Simulation summary

| Formula | Space group | Case | Theory | Remark | Result | experiment |
|---|---|---|---|---|---|---|
| HfSeTe | Cm, No. 8 | neutral missing Hf atom (VHf) (next to 4 Se and 2 Te), 27 atoms/cell | rVV10 | - | average nearest-neighbor outward relaxation at the defect site 0.059 Å; maximum host-atom displacement Δr<sub>max</sub> 0.266 Å | - |
| CaHgO<sub>2</sub>(11-20) surface | P6<sub>3</sub>/mmc, No. 194 | t<sub>film</sub> = 3.6 Å | DFT-HSE06 | - | surface formation energy 0.4 J/m² | - |
| Pt3AgAu | Cm | - | PET-OMAD-S (machine-learned potential) | - | E<sub>form</sub> 0.0 eV per atom | - |
| perovskite GdCrO<sub>3</sub>(001) surface | - | t<sub>film</sub> = 10.5 Å | DFT-HSE06 | not the ground state; doubtful: it includes the strain energy of another functional's geometry | surface formation energy 1.6 J/m² | - |
| RhPtPd<sub>2</sub>Ga<sub>2</sub> | - | thin (110)-oriented layer, thickness ≈ 7 Å, indices referred to the ordered cell | DFT-PBEsol | - | WF 4.8 eV | - |
| InAl<sub>4</sub>N<sub>5</sub>(100) surface | I-4, No. 82 | t<sub>film</sub> = 7.1 Å | DFT-r2SCAN | - | calculated E<sub>g</sub>^dir 1.023 eV | Al0.8In0.2N (alloy, P63mc): band gap 4.24 eV (film, along c, 300 K, spectroscopic ellipsometry) |
| GaB<sub>4</sub>As<sub>5</sub>(100) surface | Imm2, No. 44 | t<sub>film</sub> = 6.9 Å | DFT-PBEsol | - | surface formation energy 1.2 J/m² | - |
| Hg<sub>3</sub>STe<sub>2</sub> | Cmc2<sub>1</sub>, No. 36 | - | DFT-PBEsol | without LO-TO splitting | highest Γ-point phonon frequency 254 cm^-1 | - |
| InGa<sub>7</sub>TeSe<sub>7</sub> | P1, No. 1 | - | r2SCAN0 | - | calculated largest energy gap near the Fermi level 2.324 eV; calculated energy separation between the highest filled and lowest empty states 2.324 eV | - |
| V3W3N4 | P4mm | neutral V vacancy (site 2 of 3), 40-atom cell | DFT-HSE06 | - | near-Fermi-level density of states (DOS, window half-width ≈ 0.4 eV) 0.328 states/eV per atom | - |
| Sn2Ge3Si7 | Cm | Ga substituting for Ge (next to 2 Ge and 2 Si), 1 in 9 | DFT-PBEsol | - | ΔE<sub>sub</sub> 0.2 eV | - |
| TiZr<sub>2</sub>TaSe<sub>8</sub> | C2/m, No. 12 | substitutional Br impurity at the Se site (BrSe) (site 1 of 4), site fraction 1/16 | rVV10 | - | near-Fermi-level density of states (DOS, window half-width ≈ 0.4 eV) 0.382 states/eV per atom | - |
| WGe2 | - | (101) film, about 12 Å thick | DFT-r2SCAN | - | WF 4.9 eV | - |
| CaMnIrGe<sub>2</sub>(100) surface | I-4m2, No. 119 | t<sub>film</sub> = 4.0 Å | HISS | - | near-Fermi-level density of states (DOS, window half-width ≈ 0.2 eV) 0.455 states/eV per atom; spin polarization around the Fermi energy 17.74 %; maximum local spin moment 4.364 μ_B | - |
| In<sub>4</sub>GaAs<sub>5</sub> | I-4, No. 82 | - | PBEsol+D3 | doubtful: it includes the strain energy of another functional's geometry | E<sub>form</sub> -0.2 eV per atom | - |
| Cu<sub>3</sub>Ru<sub>3</sub>NbIr | P3m1, No. 156 | - | DFT (LDA) | - | near-Fermi-level density of states (DOS, window half-width ≈ 0.4 eV) 0.772 states/eV per atom | - |
| BaAu<sub>2</sub>InBi | I-4m2, No. 119 | substitutional Cd impurity at the In site (CdIn), site fraction 1/5 | PET-MAD-S 1.6 (machine-learned potential) | - | ΔE<sub>sub</sub> 0.1 eV | - |
| LiNbO3-type MgTiO3 | R3c | - | SevenNet-0+D3(BJ) (machine-learned potential) | - | E<sub>form</sub> -3.0 eV per atom | MgTiO3 (R-3): formation enthalpy -1576.2 kJ/mol |
| SnGe<sub>7</sub> | Imm2, No. 44 | substitutional Si impurity at the Ge site (SiGe) (site 7 of 7), site fraction 1/28 | HISS | - | near-Fermi-level density of states (DOS, window half-width ≈ 0.4 eV) 0.019 states/eV per atom | - |
| Nb<sub>2</sub>Mn<sub>3</sub>Rh | P6<sub>3</sub>/mmc, No. 194 | substitutional Cu impurity at the Rh site (CuRh), site fraction 1/6 | DFT-r2SCAN | - | ΔE<sub>sub</sub> 0.9 eV | - |
| ZnS | Cm, No. 8 | substitutional Ge impurity at the S site (GeS) (site 4 of 5), site fraction 1/20 | DFT-r2SCAN | doubtful | net spin magnetisation per cell 0.222 μ_B; maximum local spin moment 0.054 μ_B | - |
| SrMgPd<sub>5</sub>P<sub>2</sub> | P4/mmm, No. 123 | substitutional Se impurity at the P site (SeP), site fraction 1/8 | DFT-PBEsol | - | ΔE<sub>sub</sub> 0.5 eV | - |
| AgC<sub>4</sub>N<sub>3</sub> | Ima2, No. 46 | substitutional B impurity at the N site (BN) (site 2 of 2), 16.7% B substitution | r2SCAN+D3(BJ) | doubtful | unit-cell edge length b 11.34 Å; lattice parameter c 5.412 Å; lattice volume change on a per-atom basis 5.653 % | - |
| HfCoGe<sub>2</sub> | P4/nmm, No. 129 | substitutional W impurity at the Hf site (WHf), site fraction 1/8 | rMS-RPBEl | - | near-Fermi-level density of states (DOS, window half-width ≈ 0.4 eV) 0.480 states/eV per atom | - |